DFT results

tetragonal lithium yttrium fluoride; HSE06+D3; characteristic Debye temperature Θ 434 K
wurtzite-derived beryllium silicon nitride; PBEsol, Reuss's bound at 300 K, on the crystal relaxed again in that; B0 220 GPa
wurtz-stannite AgCd2GaS4; r2SCANh; lattice constant a 8.176 Å; b lattice parameter 6.922 Å; unit-cell parameter c 6.622 Å [experimental value: a = 8.139, b = 6.939, c = 6.601 Å (on the paper's own axes)]
BiCuOSe [P4/nmm]; r2SCAN0; calculated bandgap energy 2.00 eV [experimental value: band gap = 0.82 eV (ZrSiCuAs type)]
delafossite silver indium oxide [No. 166], single point on the r2SCAN geometry; r2SCAN with independent particles and HSE06's gap, where absorption reaches 1 per μm (remark: by direct transitions alone, 1.90 eV above the indirect gap); calculated Eg^opt 3.52 eV [experimental value: optical gap = 1.9 eV (optical onset)]
perovskite NaOsO3; BLYP; B0 145 GPa [experimental value: bulk modulus = 152 GPa (orthorhombic perovskite, synchrotron XRD compression to 41 GPa)]
zirconium triselenide [No. 11]; LAK; lattice constant a 5.590 Å; b lattice parameter 3.828 Å; unit-cell parameter c 9.816 Å; beta 97.61 deg [experimental value: a = 5.415, b = 3.753 Å (monoclinic quasi-1D ZrSe3, 300 K, powder XRD, on the paper's own axes)]
Cs2HgSn3S8 (cesium mercury tin sulfide) [No. 19]; HSE06, corrected for spin-orbit coupling; calculated bandgap energy 2.91 eV [experimental value: band gap = 2.72 eV (orthorhombic)]
zircon-type dysprosium orthovanadate; HSE; G_iso 54.7 GPa; E_iso 145 GPa; isotropic Poisson ratio ν 0.328; elastic constant C11 252 GPa; elastic constant C12 47.3 GPa; elastic constant C13 89.3 GPa [experimental value: C11 = 242 GPa, C12 = 50 GPa (tetragonal I4_1/amd, 298 K, Brillouin scattering)]
chalcopyrite silver aluminium telluride; rVV10; calculated bandgap energy 0.83 eV [experimental value: band gap = 2.27 eV (chalcopyrite, 300 K)]
wurtzite BeO [P63mc], on the r2SCAN structure; G0W0 from HSE06; calculated min. direct gap 11.55 eV [experimental value: band gap = 10.6 eV]
rock-salt lanthanum monoselenide; revPBE; formation energy per atom -1.93 eV/atom [experimental value: formation enthalpy = -398.5 kJ/mol, or -2.0651 eV/atom (298 K)]
B2 caesium iodide; PBE0; calculated bandgap energy 5.40 eV [experimental value: band gap = 6.2 eV]
YAB (yttrium aluminum borate); BEEF-vdW; elastic constant C33 251 GPa; elastic constant C44 69.0 GPa; elastic constant C66 90.2 GPa [experimental value: C33 = 270.9 GPa (295 K, ultrasonic pulse-echo), C44 = 74.9 GPa (295 K, ultrasonic pulse-echo)]
YbP [Fm-3m]; HSE06+D3; lattice constant a 5.475 Å [experimental value: a = 5.554 Å (NaCl type)]
anosovite-type tritantalum pentanitride; AM05; atomic volume 12.7 Å3/atom [experimental value: volume = 12.82 Å³/atom (diffraction)]
orthorhombic lanthanum orthoferrite [No. 62]; HSEsol; local spin moment on Fe 3.94 μB [experimental value: ordered moment = 3.9 μB (orthorhombic perovskite, for Fe)]
olivine lithium nickel phosphate; HSE06+D3 (remark: D3 may have made this false); local spin moment on Ni 1.73 μB [experimental value: ordered moment = 2.2 μB (olivine, for Ni)]
chalcopyrite copper aluminum sulfide [No. 122], single point on the r2SCAN geometry; DD-RSH-CAM with spin-orbit coupling; calculated bandgap energy 3.94 eV [experimental value: band gap = 3.49 eV (chalcopyrite, 300 K, direct, electroreflectance)]
alpha-lithium ferrophosphate; LAK; formation energy per atom -2.28 eV/atom [experimental value: formation enthalpy = -1616 kJ/mol (high-temperature drop calorimetry)]
rock-salt RbBr [Fm-3m], on the r2SCAN+D4 structure; r²SCAN (remark: of the electrons alone, at long wavelengths); optical refractive index 1.56; double refraction 0.000 [experimental value: refractive index = 1.5528 (fcc, at 589 nm)]
dilithium metasilicate [No. 36]; GGA-PBEsol; atomic volume 9.8 Å3/atom [experimental value: volume = 9.84 Å³/atom (diffraction)]
L12 ScRh3; r2SCAN0; net magnetization 0.00 μB/atom
fluorite-type CoSi2 [Fm-3m]; vdW-DF-cx; lattice constant a 5.330 Å [experimental value: a = 5.35 Å (C1)]